Calculated properties

- V6Ge2P [P-62m]: r²SCAN atomic volume 13.7 Å³ per atom
- MgIr4Zn8 [I4/mmm]: r²SCAN atomic volume 15.4 Å³ per atom
- Zn2(SeO4)(TeO3) [P2_1]: r²SCAN atomic volume 13.6 Å³ per atom
- C11H11N3 [C2]: r2SCAN+rVV10 atomic volume 9.0 Å³ per atom
- Eu2MgNpO6 [P-1]: r²SCAN atomic volume 13.5 Å³ per atom
- ZrNiRhIn [F-43m]: r²SCAN atomic volume 16.3 Å³ per atom
- C16H10Br2O3 [P-1]: r2SCAN+rVV10 atomic volume 11.8 Å³ per atom
- BaCaAuSi3 [Fmmm]: r²SCAN atomic volume 24.0 Å³ per atom
- Li5ScO4 [P2/m]: r²SCAN atomic volume 8.7 Å³ per atom
- SrAu6In2Al2 [C2/m]: r²SCAN atomic volume 20.4 Å³ per atom
- ZrTiBr4 [Cm]: r2SCAN+U+rVV10 atomic volume 25.5 Å³ per atom
- Sr2Au6Ga3 [R-3c]: r²SCAN atomic volume 20.7 Å³ per atom
- PtCu2Au2 [Cmmm]: r²SCAN atomic volume 15.0 Å³ per atom
- SrPd2P2 [P4/mmm]: r²SCAN atomic volume 17.9 Å³ per atom; vs experiment: SrPd2P2 (I4/mmm): volume 17.48 Å³/atom (diffraction)
- C11H13Br2N3Ni [P-1]: r2SCAN+rVV10 atomic volume 10.4 Å³ per atom
- Sc4SbSe2S [P2/m]: r²SCAN atomic volume 21.0 Å³ per atom
- LiSnF3 [R3m]: r²SCAN atomic volume 13.4 Å³ per atom
- RbNaGe2As2 [P3m1]: r2SCAN+rVV10 atomic volume 25.7 Å³ per atom
- Ca2Cu3Ga4Al [P-4m2]: r²SCAN atomic volume 17.8 Å³ per atom
- CaAgIn [P-62m]: r²SCAN atomic volume 24.4 Å³ per atom
- Cu5Au5Al2 [C2/m]: r²SCAN atomic volume 14.5 Å³ per atom
- BaAgNpO5 [C2/c]: r²SCAN atomic volume 17.8 Å³ per atom
- Rb2BaPt2(CN)8 [P4/mmm]: r²SCAN atomic volume 20.3 Å³ per atom; vs experiment: volume 20.13 Å³/atom (298 K, diffraction)
- LaMg4Zn [P-62m]: r²SCAN atomic volume 23.9 Å³ per atom
- Sr3LaMg4 [P4/mmm]: r²SCAN atomic volume 35.5 Å³ per atom
- Eu2NH [R-3m]: r²SCAN atomic volume 17.3 Å³ per atom
- Mn(BH4)2 [I4_1/acd]: r²SCAN atomic volume 8.1 Å³ per atom; vs experiment: volume 8.51 Å³/atom (295 K, diffraction)
- Ag4SbS5 [I4/m]: r²SCAN atomic volume 19.3 Å³ per atom
- Ca3Cu2Au9 [Immm]: r²SCAN atomic volume 20.1 Å³ per atom
- Ca2Ni4Sb3As [P-4m2]: r²SCAN atomic volume 18.9 Å³ per atom
- RbKZnPb [Amm2]: r²SCAN atomic volume 38.6 Å³ per atom
- Y3As2P [Fddd]: r²SCAN atomic volume 24.1 Å³ per atom